First-principles data

Formula  Symmetry  System  experiment  Functional  Result
(111) Zr6Cu7Zn16 surface  Fm-3m  -  -  DFT (r2SCAN)  surface energy 1.66 J/m2
3R-AgGaO2  -  -  AgGaO2 (Pna21): volume = 13.59 Å³/atom (293 K, diffraction)  r2SCAN+U  volume 12.0 Å³/atom
CaTa4O11  P6322  Mg interstitial defect  -  the study of a defect (r2SCAN, against HSE06's band edges, with one trapped carrier's self-interaction removed)  defect's formation energy in mid-gap, under the growth that favours it -1.32 eV; interstitial's formation energy in mid-gap, from its element -3.40 eV
Hf2PtCu  P21/m  -  -  DFT (r2SCAN)  volume 17.8 Å³/atom
Li32Ta31SiO64  Cm  -  -  DFT (r2SCAN)  calculated band gap 0.50 eV
ScCuSn  P63mc  -  -  r2SCAN+rVV10  elongation of the equilibrium shape 1; flatness of the equilibrium shape 1.14; share of the equilibrium shape on its main form of face 46 %; mean surface energy of the equilibrium shape 1.62 J/m²; formation energy of a 5 nm particle -0.371 eV per atom; sphericity of the equilibrium shape 0.95
Pt31MoS32  Imm2  -  -  DFT (r2SCAN)  formation energy -0.52 eV/atom
zincblende MgS  -  -  -  r2SCAN+rVV10  electrons' distance to the next band at their edge 4.45 eV; holes' least distance to the next band, among the states near their edge 0.00 eV; hole mass in the lightest direction 1.55 mₑ; hole mass in the heaviest direction 1.55 mₑ; distance from the holes' edge to the other spin's 0.00 eV; holes' distance to the next band at their edge 0.00 eV
VSb2  I4/mcm  -  -  DFT (r2SCAN)  formation energy -0.09 eV/atom
(0001) Ba2Ni2Zn surface  R-3m  -  -  DFT (r2SCAN)  surface energy 0.22 J/m2
YCr(BO3)2  R-3  -  -  PBEsol with ACBN0's U's  mean U of the most electronegative anion's p shell by ACBN0 8.2 eV
FeCrTeO6  P42nm  -  -  r2SCAN+U  free energy of adsorbed OH 1.09 eV; overpotential of oxygen evolution 0.77 V; free energy of the step from OH to O 1.09 eV; distance from 1.6 eV of the free energy of the step from OH to O 0.51 eV
Pb2HfTiO6  I4mm  -  -  r2SCAN+U  volume 13.4 Å³/atom
Na3CuO2  P42/mnm  neutral vacancy on the O sublattice  -  DFT (r2SCAN)  change of the net moment by a vacancy 0.00 μB
CuMgInTe3  C2221  carriers: holes  -  hybrid DFT (HSE06)  hole mass in HSE06, in the lightest direction 0.51 mₑ; hole mass in HSE06, in the heaviest direction 0.61 mₑ; assured density-of-states mass of the holes in HSE06 0.70 mₑ; complexity factor of the holes in HSE06 1.5; assured complexity factor of the holes in HSE06 1.5; least vertical distance from the holes' band to the next, near its edge, in HSE06 0.02 eV
(012) CsSb surface  P212121  -  -  r2SCAN+rVV10  surface energy 0.25 J/m2
stannite Cu2ZnSiTe4  -  -  -  derived from HSE06, and from the study of doping limits (r2SCAN, against HSE06's band edges)  span between the two doping limits 0.46 eV
(001) BaPd3Ag2 surface  Cmmm  -  -  DFT (r2SCAN)  surface energy 1.10 J/m2
Ba6SnSbN2  P-6m2  neutral vacancy on the N sublattice  -  DFT (r2SCAN)  change of the net moment by a vacancy -4.21 μB
La3MgBi5  P63/mcm  (11-20) surface  -  r2SCAN+rVV10  work function 3.75 eV
(001) GdNiSb2 surface  P4/nmm  -  -  DFT (r2SCAN)  surface energy 0.80 J/m2
(201) Sr17Cu18ZnP18 surface  C2  -  -  DFT (r2SCAN)  surface energy 0.91 J/m2
SiO2  Cm  -  -  DFT (r2SCAN)  magnetic moment 0.00 μB/atom
SnSb2Te4  R-3m  -  -  G0W0 from r2SCAN (with r2SCAN's spin-orbit coupling added)  calculated least direct gap by G0W0 with spin-orbit coupling 0.17 eV; calculated excess of the least direct gap over the band gap by G0W0 with spin-orbit coupling 0.00 eV